formula  space group  case  expt.  method  remark  result
Li₃Cu₂Zn₃  P4mm, tetragonal  -  -  PBEsol  -  average DOS within approximately ±0.2 eV of the Fermi level 0.307 states/eV per atom
InCuO  Cmme  -  -  PBEsol  doubtful  unit-cell edge length b 8.589 Å; c-axis lattice parameter 3.923 Å; smallest first-neighbour distance of indium 2.321 Å; maximum first-shell bond length around indium 2.321 Å
Ga4Se3S  P3m1  -  -  PET-OMat-S+D3(BJ) (machine-learned potential)  -  bulk modulus B 32 GPa
Na₃SbS₃  R3c, rhombohedral  at 4 gigapascals  -  PBEsol  -  harmonic mean of the directional hole effective masses 0.653 m₀
V₂NbMo₂C₅  I4/mmm, tetragonal  -  -  PET-MAD-S 1.6 (machine-learned potential)  -  bulk modulus B 261 GPa
ScHf₂Nb  Pmm2, orthorhombic  (001)-plane biaxial strain: -2%  -  PBE  -  average DOS within approximately ±0.2 eV of the Fermi level 1.004 states/eV per atom; Fermi-surface average of vF 2.741 10⁵ m/s; energy relative to the unstrained structure 9.615 meV/atom; mean in-plane stress σ∥ (positive = tensile) -3.616 GPa
Mg₃Zn₂O₅  R3̄m, rhombohedral  -1% [11̄00] uniaxial strain  -  SevenNet-l3i5 (machine-learned potential)  -  energy relative to the unstrained structure 0.673 meV/atom; stress along the uniaxial loading direction (positive for tension) -2.206 GPa
Li₂CuSb  F4̄3m, cubic  +2% (001) biaxial strain, out-of-plane dimension fixed  -  PBEsol  -  mean nearest-neighbour distance 2.744 Å; smallest first-neighbour distance of lithium 2.744 Å; maximum first-shell bond length around lithium 2.744 Å
CuCdS₂  P4̄m2, tetragonal  at 4 gigapascals  -  MACE-MPA-0 (machine-learned potential)  -  atomic volume 20.4 A^3/atom
Al₇P₃As₂Sb₂  R3m, rhombohedral  -4.5% (0001) biaxial strain, out-of-plane dimension fixed  -  B3LYP  -  theoretical direct band gap 2.085 eV
MnTe  Fm3̄m, cubic  AFM stacking of FM (001) layers  MnTe (NiAs type, P63/mmc): ordered moment = 5 μB (for Mn)  TPSS  -  average DOS within approximately ±0.4 eV of the Fermi level 0.555 states/eV per atom; maximum atom-resolved spin moment 4.030 μ_B
B2 WMo  -  (001)-plane biaxial strain: +1.5%  -  PBE+rVV10L  -  average DOS within approximately ±0.2 eV of the Fermi level 0.536 states/eV per atom; energy relative to the unstrained structure 11.69 meV/atom; mean in-plane stress σ∥ (positive = tensile) 7.923 GPa
InGa₄P₃As₂  R3m, rhombohedral  -  -  r2SCAN  -  theoretical band-gap energy 1.20 eV
Ti₃CuAl₂  P2/m, monoclinic  shear strain of +2.25% between the [001] and [010] directions  -  PET-OMat-S (machine-learned potential)  -  energy relative to the unstrained structure 1.331 meV/atom; τ_shear 1.232 GPa
GeSSe  -  two-dimensional (2D) nanosheet, in the unit cell of SnSSe  -  LDA  -  IP 6.40 eV
AlBN₂  R3m, rhombohedral  +1% [0001] uniaxial strain  -  PBEsol  -  average electron effective mass 0.42 m₀
MnFePd₆  P4/mmm, tetragonal  -  -  revPBE  -  average DOS within approximately ±0.2 eV of the Fermi level 0.716 states/eV per atom; degree of spin polarisation around EF -18.51 %; maximum atom-resolved spin moment 3.901 μ_B
LuTbFe₄  F4̄3m, cubic  -  -  PBE  -  average DOS within approximately ±0.2 eV of the Fermi level 0.555 states/eV per atom; degree of spin polarisation around EF 1.61 %; maximum atom-resolved spin moment 7.981 μ_B
Ti₄GeSi₇  C2, monoclinic  -1.2% [001] uniaxial strain  -  PBE  -  average DOS within approximately ±0.4 eV of the Fermi level 0.358 states/eV per atom; energy relative to the unstrained structure 2.426 meV/atom; stress along the uniaxial loading direction (positive for tension) -4.466 GPa
hcp Re  -  (112̄0)-plane biaxial strain: +2%  -  EAM (force field)  -  minimum optical phonon frequency ω_min at the Γ point (imaginary modes negative) 120.2 cm⁻¹
GaBNSb  Pmn2₁, orthorhombic  -  -  MS2  -  formation energy 0.05 eV/atom
GaAlPSb  R3m, rhombohedral  (101̄0)-plane biaxial strain: -1.5%  -  PBE  -  energy relative to the unstrained structure 4.633 meV/atom; mean in-plane stress σ∥ (positive = tensile) -2.012 GPa
Ti₂NbVSi₄  Pmmm, orthorhombic  -  -  rSCAN  -  average DOS within approximately ±0.2 eV of the Fermi level 0.532 states/eV per atom
Ni2In-type Rb₂S  -  -  -  GW (G₀W₀@LDA)  -  theoretical direct band gap 3.737 eV
TiSe₂  -  two-dimensional (2D) nanosheet  -  PBEsol  -  mean nearest-neighbour distance 2.534 Å; height difference Δz between the highest and lowest atoms 3.113 Å; length of lattice vector a 3.464 Å; mean distance between the titanium site and the 6 closest atoms 2.534 Å
O3-NaCoO2  R-3m  +3% uniaxial strain along [1-100]  -  WC  doubtful  harmonic mean of the directional hole effective masses 4.484 m₀
Cd₇HgSe₈  Cm, monoclinic  -  -  SevenNet-0 (machine-learned potential)  -  formation energy -0.58 eV/atom
SnMoS₂Se₂  P2/m, monoclinic  -  -  MS2  doubtful: it includes the strain energy of another functional's geometry  formation energy -0.35 eV/atom
Li2CuBi  Fm-3m  at 4 GPa  -  PBEsol  -  average DOS within approximately ±0.2 eV of the Fermi level 0.314 states/eV per atom; Fermi-surface average of vF 7.768 10⁵ m/s
WMoN  Imma, orthorhombic  -  -  PET-OMat-S (machine-learned potential)  -  atomic volume 12.3 A^3/atom
EuAgAs  P6₃/mmc, hexagonal  -  density = 7.76 g/cm³ (Ni2In type, single crystal, X-ray density, X-ray diffraction), a = 4.516, c = 8.107 Å (diffraction)  PBE  -  calculated density 7.782 g/cc; mean nearest-neighbour distance 2.849 Å; length of lattice vector a 4.546 Å; c-axis lattice parameter 7.981 Å; mean distance between the europium site and the 12 closest atoms 3.297 Å
Li16Sb2N8O  R-3  at 3 GPa  -  PBE  -  harmonic mean of the directional hole effective masses 0.836 m₀